tetragonal SmMn2Sn2 (No. 139) by PBEsol+U (remark: not the ground state) → electronic density of states near the Fermi level (within about 0.2 eV) 1.020 states/eV per atom, spin polarization around the Fermi energy -13.87 %, highest spin moment of any atom 5.664 μ_B
Zr5SSe9 (P3m1), at 3 GPa by r²SCAN+D3(BJ) → volume per atom 23 Å3/atom
orthorhombic Nb3W3Mo2 (No. 35) by r2SCAN → cell length a 3.199 Å, b 4.536 Å, lattice parameter c 18.21 Å, crystal density 12.85 g/cm³, mean nearest-neighbor separation 2.748 Å, shortest bond length from Nb to its first coordination sphere 2.775 Å
tetragonal Bi2O2Te (No. 139), -0.5% strain applied along the [110] axis by HSE06 → cell length a 3.964 Å, lattice parameter c 12.73 Å, crystal density 9.591 g/cm³, mean nearest-neighbor separation 2.546 Å, shortest bond length from O to its first coordination sphere 2.330 Å, distance from oxygen to the furthest atom in its first coordination sphere 2.330 Å; vs measured: unstrained Bi2O2Te (tetragonal layered, I4/mmm): a = 3.98, c = 12.7 Å
tetragonal CaLaSe2 (No. 123), biaxial ε_∥ = -0.75%, (001) plane by r2SCAN → strain along the (001) plane normal 0.199 %
La3Fe2O3P2 (I4/mmm) by r2SCAN → electronic density of states near the Fermi level (within about 0.2 eV) 0.355 states/eV per atom
MnCo2InN (P4/mmm) by PBEsol → wavenumber of the lowest-lying optical phonon at the Brillouin zone centre (negative if imaginary) 147.3 cm^-1
monoclinic PbSnTe2 (No. 12) by PBEsol → volume per atom 32 Å3/atom
CaCuAsF (P4/nmm), +1% uniaxial strain along [100] by r2SCAN → volume per atom 16 Å3/atom
hexagonal WCu5 (No. 189) by PBEsol → calculated energy gap 0.0 eV
tetragonal VNi2Si3 (No. 122) by LDA → magnetic moment 0.0 μB/atom
HfTi3Bi2P2 (P3m1) by r2SCAN → electronic density of states near the Fermi level (within about 0.2 eV) 0.343 states/eV per atom
hexagonal Nb2AlN (No. 194) by PET-OMat-S (machine-learned potential) → bulk modulus B 183 GPa
triclinic C3H6N10O3 (No. 1) by rVV10 (remark: doubtful) → effective mass of electrons 6.02 m_0
orthorhombic HfNb2Ga4 (No. 71) by r2SCAN → volume per atom 17 Å3/atom
tetragonal YSn3 (No. 123) by MS1 → volume per atom 25 Å3/atom
triclinic Ag5Cu2Au (No. 1) by r2SCAN → volume per atom 16 Å3/atom
MgCdY6Sn4 (P4/mmm) by HSE12 → electronic density of states near the Fermi level (within about 0.4 eV) 0.517 states/eV per atom
trigonal Zr2PdMn3Al2 (No. 156), biaxial ε_∥ = -1.6%, (10-10) plane by PBEsol → volume per atom 16 Å3/atom
orthorhombic ZrCrSi4C6 (No. 25), -3% axial strain along [001] at fixed cross-section by PBEsol → magnetic moment 0.0 μB/atom
orthorhombic Ba2ZnS3 (No. 62) by r²SCAN+rVV10 → calculated direct gap E_g,dir 2.281 eV; vs measured: band gap = 3.18 eV (powder, optical absorption spectrum)
VHf2TaSi4 (Pmmm), at 12 GPa by r2SCAN → cell length a 3.578 Å, b 4.406 Å, lattice parameter c 7.437 Å, crystal density 9.931 g/cm³, mean nearest-neighbor separation 2.546 Å
cubic PdAuSn (No. 216), using the AgAuSn cell parameters by PBEsol+DMFT → largest long-lived d-shell local moment in the paramagnetic state 0.018 μ_B, max. d-shell μ_inst 0.664 μ_B, mass enhancement factor 1.019
anticotunnite Li2O, ε_biax = +3% in the (100) plane, all other strains zero by r2SCAN → harmonic average of the effective mass of holes over crystal directions 1.578 m_0
W2S3Se (Cm), +2.4% biaxial strain in the (100) plane, other dimensions held by HSE06@PBE → calculated energy gap 1.1 eV
tetragonal Ir4Zn3Si (No. 139) by MS1 → E_form -0.3 eV atom⁻¹
Ag2CdSnTeS2Se (Cm), +1.2% uniaxial strain along [010] by SOGGA → volume per atom 26 Å3/atom
orthorhombic WCrNi6 (No. 25), -1% strain applied along the [010] axis by r2SCAN → electronic density of states near the Fermi level (within about 0.4 eV) 0.828 states/eV per atom, highest spin moment of any atom 2.602 μ_B
rhombohedral TlScF6 (No. 148) by RPA@r²SCAN (remark: doubtful: it includes the strain energy of another functional's geometry) → E_form -3.0 eV atom⁻¹
orthorhombic Rb2PdS2 (No. 36) by r2SCAN → calculated energy gap 1.3 eV
tetragonal Mn3CoIn4 (No. 123) by AM05 → magnetic moment 1.1 μB/atom
AmOBr, ultrathin sheet by HSE06 (remark: doubtful) → electron affinity (EA) 4.6 eV